Simulation summary

According to SCAN+rVV10, CuV$_{2}$O$_{6}$ (copper metavanadate) (P-1) (-1% uniaxial strain along [001]) has a largest local spin magnetic moment μ$_{spin}$ of 0.682 μB. As measured, unstrained CuV2O6 (triclinic, P-1) has an ordered moment of 0.7 μB (for Cu, 0 K, powder neutron diffraction with NMR extrapolation). At the PBEsol+SOC level, Ce$_{3}$GaO (Pm-3m) shows a largest local spin magnetic moment μ$_{spin}$ of 0.360 μB and a magnitude of the largest atomic orbital magnetic moment of 0.184 μB. According to r2SCAN+SOC, Gd$_{2}$Si$_{2}$O$_{7}$ (gadolinium pyrosilicate) (C2/m) (-0.75% biaxial strain in the (100) plane) has a largest local spin magnetic moment μ$_{spin}$ of 6.731 μB and a magnitude of the largest atomic orbital magnetic moment of 0.005 μB. According to LAK, BaMnWO$_{6}$ (P312) has a largest local spin magnetic moment μ$_{spin}$ of 2.887 μB. At the DFT-LDA level, FeWF6 (Fm-3m) shows a largest local spin magnetic moment μ$_{spin}$ of 3.560 μB. At the r2SCAN+rVV10 level, NiSiO$_{3}$ (nickel metasilicate) (R-3) (on the lattice of NiGeO3) shows a largest local spin magnetic moment μ$_{spin}$ of 1.698 μB. According to HISS, BaNi$_{2}$Pb$_{2}$O$_{7}$ (I4/mmm) (remark: not the ground state) has a largest local spin magnetic moment μ$_{spin}$ of 1.790 μB. According to DFT-LDA, AgMn$_{2}$InTe$_{4}$ (I-42m) (-0.75% biaxial strain in the (001) plane) has a largest local spin magnetic moment μ$_{spin}$ of 4.587 μB.